Simulation summary

[PBE] orthorhombic GeSi8C (Imm2, no. 44): a-axis lattice constant = 3.728 Å, cell length b = 3.728 Å, cell length c = 26.49 Å, density ρ = 2.791 g/cm3, average distance from each atom to its closest neighbor = 2.265 Å, minimum first-shell distance around C = 2.102 Å
[PBE] cubic FeNiO2 (Fd-3m, no. 227) (remark: not the ground state): a-axis lattice constant = 8.484 Å, density ρ = 6.376 g/cm3, average distance from each atom to its closest neighbor = 2.115 Å
[r²SCAN] β-Mo2N, under biaxial strain of +1% in the (001) plane: a-axis lattice constant = 4.305 Å, cell length c = 7.843 Å, density ρ = 9.408 g/cm3, average distance from each atom to its closest neighbor = 2.083 Å, minimum first-shell distance around N = 2.083 Å, longest center-to-vertex distance in the N coordination polyhedron = 2.156 Å [measured: unstrained Mo2N (β, tetragonal, I41/amd): a = 4.204 Å, density 9.3 g/cm³]
[PBEsol] rhombohedral ordered Sc0.5In0.5N (R-3m, no. 166): a-axis lattice constant = 3.234 Å, cell length c = 31.38 Å, density ρ = 6.584 g/cm3, average distance from each atom to its closest neighbor = 2.266 Å, minimum first-shell distance around N = 2.234 Å, longest center-to-vertex distance in the N coordination polyhedron = 2.312 Å
[r²SCAN] tetragonal NaBiS2 (P4/mmm, no. 123): a-axis lattice constant = 4.065 Å, cell length c = 5.527 Å, density ρ = 5.383 g/cm3, average distance from each atom to its closest neighbor = 2.763 Å, shortest Bi nearest-neighbor distance = 2.763 Å
[PBE] CuAu-I ordered In0.5Ga0.5As (P-4m2, no. 115): a-axis lattice constant = 4.214 Å, cell length c = 5.996 Å, density ρ = 5.215 g/cm3, average distance from each atom to its closest neighbor = 2.554 Å, minimum first-shell distance around Ga = 2.521 Å, longest center-to-vertex distance in the Ga coordination polyhedron = 2.521 Å
[PBE+D3(BJ)] orthorhombic AlOCl (Pmmn, no. 59), +1% strain applied along the [100] axis: a-axis lattice constant = 3.181 Å, cell length b = 3.623 Å, cell length c = 7.812 Å, density ρ = 2.893 g/cm3, average distance from each atom to its closest neighbor = 2.012 Å, minimum first-shell distance around O = 1.865 Å [measured: AlOCl (Pmmn): a = 3.61, b = 3.62, c = 7.67 Å (diffraction, on the paper's own axes); unstrained AlOCl (Pmmn): density 2.6 g/cm³ (powder, X-ray density, X-ray diffraction)]
[PBE] MgCu2-type ErAl2: a-axis lattice constant = 7.878 Å, density ρ = 6.011 g/cm3, average distance from each atom to its closest neighbor = 2.946 Å [measured: a = 7.795 Å (powder), density 6.203 g/cm³ (X-ray density)]